Simulation summary

When Ga2AgAsTe2 (space group I-4m2) is calculated with r2SCAN+rVV10, the B0 is 56 GPa. When AlMn3C (space group Pm-3m) is calculated with DFT (r2SCAN), the B0 is 116 GPa. In the lab, In2Ca5Sb6 (Pbam) shows a bulk modulus of 38.2 GPa (speed of sound). We ran r2SCAN+rVV10 on In2Ca5Sb6 (space group Pbam) and found that its B0 is 41 GPa. When Ca3SrO4 (space group Cmmm) is calculated with DFT (r2SCAN), the B0 is 110 GPa. When Co2CdO4 spinel is calculated with DFT (r2SCAN), the B0 is 210 GPa. We ran DFT (r2SCAN) on Ta15Ba2O32 (space group R-3) and found that its B0 is 146 GPa. When Ti2Sc2O7 (space group C2/m) is calculated with r2SCAN+rVV10, the B0 is 147 GPa. Measurements on AlGdO3 (Pnma) find a bulk modulus of 191 GPa (orthorhombic perovskite, single crystal, single-crystal XRD). We ran DFT (r2SCAN) on AlGdO3 perovskite and found that its B0 is 203 GPa. We ran r2SCAN+U on Na5Co3F12 (space group P-1) and found that its B0 is 64 GPa. When ZrNi4Zn (space group F-43m) is calculated with DFT (r2SCAN), the B0 is 188 GPa. When Li2TiN2 (space group P-3m1) is calculated with DFT (r2SCAN), the B0 is 136 GPa. When α-Pd3Mg is calculated with DFT (r2SCAN), the B0 is 144 GPa. When manganotapiolite (Ta2MnO6) is calculated with DFT (r2SCAN), the B0 is 194 GPa. When Mn4Y3LaSi4 (space group P4mm) is calculated with DFT (r2SCAN), the B0 is 79 GPa. We ran r2SCAN+rVV10 on ZnCd4S5 (space group Cmc21) and found that its B0 is 66 GPa. We ran r2SCAN+U+rVV10 on Mn4BaCl12 (space group Im-3) and found that its B0 is 30 GPa. When Be2MgSe3 (space group Cmc21) is calculated with DFT (r2SCAN), the B0 is 68 GPa. When SnBaNa2S4 (space group I-42m) is calculated with DFT (r2SCAN), the B0 is 33 GPa. We ran DFT (r2SCAN) on Ti3ON (space group Pm) and found that its B0 is 175 GPa. When AlHf2Si (space group Amm2) is calculated with DFT (r2SCAN), the B0 is 139 GPa. When CuV2C (space group P63/mmc) is calculated with DFT (r2SCAN), the B0 is 188 GPa. In the lab, AlAs (F-43m) shows a bulk modulus of 77 GPa (zincblende). When zinc-blende AlAs (space group F-43m) is calculated with r2SCAN+rVV10, the B0 is 77 GPa. Experiment gives MgGeO3 (ilmenite, R-3) a bulk modulus of 195 GPa. We ran DFT (r2SCAN) on MgGeO3 (space group P21/c) and found that its B0 is 119 GPa. When CdMgO2 (space group Pna21) is calculated with DFT (r2SCAN), the B0 is 116 GPa. We ran DFT (r2SCAN) on A15 AuTa3 (space group Pm-3n) and found that its B0 is 214 GPa. We ran DFT (r2SCAN) on MnMgSe2 (space group P-4m2) and found that its B0 is 51 GPa. We ran DFT (r2SCAN) on CuBa2GeSi2 (space group Fmmm) and found that its B0 is 56 GPa. We ran DFT (r2SCAN) on GaFe3C (space group R-3m) and found that its B0 is 159 GPa. We ran DFT (r2SCAN) on Be4Pt5Mg (space group P4/mmm) and found that its B0 is 203 GPa. We ran DFT (r2SCAN) on α-Ta2SrO6 and found that its B0 is 137 GPa. When Zr3NaN4 (space group Pm-3m) is calculated with DFT (r2SCAN), the B0 is 232 GPa. When Sc5SiS4 (space group I4/m) is calculated with DFT (r2SCAN), the B0 is 98 GPa.